compound & space group & case & lab value & theory & remark & result \\
\hline
Cr$_3$NiP$_4$ & P$\bar{1}$, #2 & - & - & MS-B86bl & not the ground state & net spin moment 0.4 μB per atom \\
Cu$_2$FeSiS$_4$ & Pmn2$_1$, #31 & spins up-up-down-down & Cu2FeSiS4 (Pmn21): ordered moment 2.9 μB (for Fe, 2 K, neutron powder diffraction) & B1WC & - & largest on-site spin moment 3.331 μ_B \\
Nb$_6$Au$_7$ & R$\bar{3}$m, #166 & on the lattice of Nb6Ni7 & - & r²SCAN & - & electronic density of states near the Fermi level (within about 0.4 eV) 0.680 states/eV per atom \\
U$_3$O$_8$ & Cmmm, #65 & +2.25% biaxial strain in the (010) plane, other dimensions held & - & PBEsol & - & net spin moment 0.2 μB per atom \\
C12H12F4CuN2 & P-1 & - & - & rVV10 & - & enthalpy of formation -0.4 eV per atom \\
AgMnSi & P4/nmm & - & - & PBEsol & - & electronic density of states near the Fermi level (within about 0.2 eV) 0.389 states/eV per atom; spin polarisation in the vicinity of the Fermi level -43.45 %; Voigt–Reuss–Hill shear modulus 24.42 GPa; aggregate Young's modulus Y (VRH) 69.08 GPa; elastic stiffness constant C$_{11}$ 179.0 GPa; elastic stiffness constant C$_{12}$ 97.93 GPa \\
Ta$_3$Fe$_5$ & R32, #155 & - & - & r²SCAN & - & cell volume per atom 14 Å^3/atom \\
Mg$_2$HgZnS$_4$ & Cm, #8 & -1.5% biaxial strain in the (010) plane & - & r²SCAN & - & median energy of optical transitions 6.668 eV; strain energy 3.441 meV atom⁻¹; avg. in-plane stress (+ = tension) -1.564 GPa \\
Nb$_2$Sn$_3$S$_{10}$ & C2/m, #12 & - & - & PBE0 & doubtful: the cells may differ in a second way, such as a distortion that only some of them made, so their differences needn't come from the stated change & computed band gap 1.0 eV \\
Ta5WMo6 & Immm & - & - & rev-vdW-DF2 & - & electronic density of states near the Fermi level (within about 0.4 eV) 0.618 states/eV per atom \\
Co$_4$Al$_2$Si$_3$Ge & Cm, #8 & at 10 GPa & - & optPBE-vdW & - & electronic density of states near the Fermi level (within about 0.2 eV) 0.293 states/eV per atom \\
C$_{18}$H$_4$I$_4$N$_4$S$_4$ & P$\bar{1}$, #2 & - & - & M06-HF & - & computed band gap 7.2 eV \\
MnGeSe$_4$ & P2/m, #10 & spins alternating (100) planes & - & LDA & doubtful: it includes the strain energy of another functional's geometry & energy referenced to the solution from a ferromagnetic initial guess -18.85 meV per Mn atom \\
Ba$_2$OTe & P4/nmm, #129 & -2% biaxial strain in the (001) plane & unstrained Ba2OTe (P4/nmm): volume 31.49 Å³/atom (200 K, diffraction) & HSE06 & - & cell volume per atom 31 Å^3/atom \\
Ti$_6$Mn$_5$Al & Immm, #71 & - & - & optB86b-vdW & - & computed band gap 0.0 eV \\
MgZrIrCo & P$\bar{4}$3m, #215 & - & - & MACE-MPA-0 (machine-learned potential) & - & cell volume per atom 16 Å^3/atom \\
Os$_3$Si & Fm$\bar{3}$m, #225 & - & - & r²SCAN & - & electronic density of states near the Fermi level (within about 0.2 eV) 1.246 states/eV per atom; average band velocity magnitude at E$_F$ 2.895 10⁵ m/s \\
Ti$_2$Si$_2$MoC$_5$ & P3m1, #156 & P3m1 order with 25% unlike pairs & - & vdW-DF3-opt1 & - & electronic density of states near the Fermi level (within about 0.4 eV) 0.319 states/eV per atom \\
NiAs-type IrSn & P63/mmc & - & - & optB88-vdW & doubtful: it includes the strain energy of another functional's geometry & enthalpy of formation -0.2 eV per atom \\
Y$_3$Tl & Pm$\bar{3}$m, #221 & - & - & r²SCAN & - & wavenumber of the lowest-lying optical phonon at the Brillouin zone centre (negative if imaginary) 81.81 1/cm \\
ScSi$_2$ & Cmcm, #63 & - & - & r²SCAN & - & B$_0$ 93 GPa \\
Cs$_2$MoI$_3$Br$_3$ & P$\bar{3}$m1, #164 & +2% biaxial strain in the (0001) plane & - & r²SCAN & - & a-axis lattice constant 8.071 Å; unit cell dimension c 12.99 Å; calculated density 4.452 g cm⁻³; average nearest-neighbor distance ⟨d$_{NN}$⟩ 2.951 Å; minimum first-shell distance around I 2.777 Å; d$_{max}$ from I to its first coordination shell 2.777 Å \\
Hf2WCo3AlGe2 & Pm & - & - & r²SCAN & - & cell volume per atom 14 Å^3/atom \\
MoMnOsZn & F$\bar{4}$3m, #216 & - & - & PBEsol & - & electronic density of states near the Fermi level (within about 0.2 eV) 0.719 states/eV per atom; average band velocity magnitude at E$_F$ 2.675 10⁵ m/s; spin polarisation in the vicinity of the Fermi level -70.66 %; largest on-site spin moment 1.030 μ_B \\